Computed values

compound; symmetry; system; method; mean atomic volume [Å3/atom]; observed
Si-II; -; -; r²SCAN; 15.3; Si (Fd-3m): volume = 20.02 Å³/atom (300 K, diffraction)
B20 CoSi; -; -; PBEsol; 10.6; -
Sc2BiFeO6; R3; +1.5% biaxial strain in the (11-20) plane; PBEsol; 12.3; -
orthorhombic SrH₂; -; -3.6% (001) biaxial strain; SevenNet-0 (machine-learned potential); 14.2; unstrained SrH2 (Pnma): volume = 14.93 Å³/atom (293 K, diffraction)